r2SCAN+D3(BJ) predicts that Ta$_2$O$_5$ in Pmmn, no. 59 (+4.5% (001) biaxial strain) has a volume of 14.9 Å³ per atom. In the lab, unstrained Ta2O5 (Pmmm) shows a volume of 12.73 Å³/atom (diffraction).

rVV10 predicts that Sn$_2$HfSe$_6$ in R-3, no. 148 (+3.6% [11-20] uniaxial strain) has a lowest optical phonon at the zone centre (negative if imaginary) of 22.95 cm⁻¹.

PBEsol+U+D3(BJ) predicts that Mg2BiSbO6 in R-3 has a bulk modulus of 151 GPa.

SOGGA11 gives Ti3VIn2 in P4/mmm (at 10 GPa) a volume of 17.3 Å³ per atom.

r2SCAN+SOC predicts that Sc$_2$Se in I4/mmm, no. 139 has a computed band gap of 0.00 eV.

optB88-vdW predicts that Co$_4$LuY$_3$ in Cm, no. 8 (at p = 5 GPa) has a density of states within about 0.2 eV of the Fermi level of 0.916 states/eV per atom.

DFT (r2SCAN) gives Ga$_2$AuPdCa in I-4m2, no. 119 a density of states within about 0.2 eV of the Fermi level of 0.410 states/eV per atom, a Drude plasma energy (mean over directions) of 5.914 eV, a Drude plasma energy (in the basal plane) of 6.022 eV, a Drude plasma energy (along c) of 5.690 eV, a resistivity times mean free path, ρλ (mean over directions) of 11.83 10⁻¹⁶ Ω m² and a resistivity times mean free path, ρλ (in the basal plane) of 11.01 10⁻¹⁶ Ω m².

DFT (r2SCAN) predicts that AlGa$_3$As$_3$Sb in R3m, no. 160 (+2.4% [0001]/[1-100] shear strain) (remark: without LO-TO splitting) has a highest zone-center phonon frequency of 341 cm⁻¹.